Y2AgZn4Ga3 (P-4m2) by HSE06 → volume 18.7 Å³/atom
Nb4Pd4Si3Ge (Pm), -1.2% uniaxial strain parallel to [010] by PET-OMAD-S (machine-learned potential) → volume 14.9 Å³/atom
Ta2IrO6 (P-3m1), constrained to the Ru2IrO6 lattice by PBEsol → density of states N(E) averaged over approximately EF ± 0.2 eV 0.581 states/eV per atom
BaTa2Se2S4 (Cm), pressure: 2 GPa by PBEsol → hole conductivity effective mass (directional harmonic mean) 0.360 m0
IrCoCu2Al6 (P3m1) by MACE-MPA-0 (machine-learned potential) → volume 14.8 Å³/atom
C2H6Hg2O6S2 (C2/c), pressure: 4.5 GPa by MS0 → electron effective mass 0.67 m0
In5AsAlP7 (R3m) by r²SCAN → E_form -0.28 eV atom⁻¹
rhombohedral perovskite LaCuO3, +1% equibiaxial strain in (0001) by PBEsol+DMFT → highest long-lived on-site d-electron moment in the paramagnetic (PM) phase 0.113 μ_B, max. instantaneous d moment 0.939 μ_B, quasiparticle mass enhancement 1.323
Be4CdSnS6 (P2/m) by PBEsol → elastic-constant Debye temperature TD 435.9 K
In7GaSe4S4 (P3m1) by r2SCAN+D3(BJ) → calculated energy gap 0.98 eV
NbSi6C3Ge4 (R3m) by PET-MAD-S 1.6 (machine-learned potential) → bulk modulus 113 GPa
L12 Fe3Ge, +3% equibiaxial strain in (001) by PBEsol → density of states N(E) averaged over approximately EF ± 0.2 eV 0.803 states/eV per atom, ⟨vF⟩ 2.312 10⁵ m/s, spin polarization near EF -63.76 %, largest atomic spin magnetic moment 2.299 μ_B, ΔE vs. the undeformed cell 7.078 meV per atom, average in-plane stress (tensile positive) 2.597 GPa [lab value: unstrained Fe3Ge (Pm-3m): ordered moment 2.2 μB (for Fe, magnetization and Mossbauer spectroscopy)]
Sr3Ir7Cu2 (R-3m), pressure: 2.5 GPa by HSE12s (remark: doubtful) → density of states N(E) averaged over approximately EF ± 0.4 eV 0.509 states/eV per atom
Sr3NbN3 (Cmcm) by PBEsol → lowest ω_opt(Γ) (< 0 if imaginary) 24.23 cm⁻¹
NaCuCdS2 (P3m1), pressure: 4.5 GPa by HSE06 → electron effective mass 0.22 m0
LuScTa2O8 (P2) by MACE-MPA-0 (machine-learned potential) (remark: without LO-TO splitting) → highest-frequency Γ mode without LO–TO splitting 796 cm⁻¹
BaNiPb2 (Cmcm), +0.5% uniaxial strain parallel to [100] by HSE03 → calculated energy gap 0.00 eV
NbCo2Pt (P4/mmm), constrained to the VCo2Pt lattice by r²SCAN → net spin moment 0.23 Bohr magnetons per atom
GeS2 (I-42d), +3% uniaxial strain parallel to [001] by HLE17 → calculated lowest direct bandgap 3.086 eV
Cu2Sb-type MnAlGe (P4/nmm), -2.25% biaxial strain in the (001) plane, other dimensions held by PBEsol+DMFT → calculated energy gap 0.00 eV [lab value: unstrained MnAlGe (P4/nmm): band gap 0 eV (metallic, no gap)]
ReGe (P213), constrained to the MnGe lattice by PBEsol → calculated energy gap 0.00 eV
Cd7BeS6Se2 (P3m1), +2% equibiaxial strain in (11-20) by TASK → calculated energy gap 1.87 eV
PdNi6Co3Sn2 (P-3m1), constrained to the PdNi6Au3Sn2 lattice by rMS-RPBEl → density of states N(E) averaged over approximately EF ± 0.4 eV 0.902 states/eV per atom, spin polarization near EF -41.89 %, largest atomic spin magnetic moment 2.073 μ_B
chalcopyrite-type CuPN2 by r²SCAN → Voigt–Reuss–Hill shear modulus 110.1 GPa, Young's modulus E in the Hill approximation 283.8 GPa, second-order elastic constant C11 320.4 GPa, second-order elastic constant C12 149.7 GPa, second-order elastic constant C13 181.6 GPa
CaBiSbB2O7 (R3) by RS-DDH → calculated lowest direct bandgap 4.518 eV
C34H44 (P-1), pressure: 1.5 GPa by HSE06+D3 → largest C–ligand distance in the first coordination shell 1.498 Å, volume strain εV -9.128 %
TaMoCr2C2 (Pm) by PBEsol → E_form -0.25 eV atom⁻¹
CoNi2Pt3Al6 (Pm), on the lattice of CoNi2Cu3Al6 by r2SCAN+rVV10 → density of states N(E) averaged over approximately EF ± 0.4 eV 0.337 states/eV per atom, spin polarization near EF -8.08 %, largest atomic spin magnetic moment 1.099 μ_B
SnPbSi4CGe5 (R3) by LDA → density of states N(E) averaged over approximately EF ± 0.4 eV 0.186 states/eV per atom
Ir3Co5 (Pmm2) by MACE-MPA-0 (machine-learned potential) → Voigt–Reuss–Hill shear modulus 126.6 GPa, Young's modulus E in the Hill approximation 324.7 GPa, Poisson's ratio (Voigt–Reuss–Hill average) 0.283, longitudinal acoustic velocity (polycrystalline average) 5.344 km s⁻¹, transverse wave speed cT in a polycrystalline solid 2.942 km s⁻¹, elastic-constant Debye temperature TD 422.2 K
Xe (Fm-3m) by LDA → Voigt–Reuss–Hill shear modulus 3.43 GPa, Young's modulus E in the Hill approximation 8.81 GPa, second-order elastic constant C11 9.55 GPa, second-order elastic constant C12 5.38 GPa, second-order elastic constant C44 4.80 GPa
ZnIn3AsTe4 (P1), P1 order with 39% unlike pairs by PET-OMat-S (machine-learned potential) → E_form -0.35 eV atom⁻¹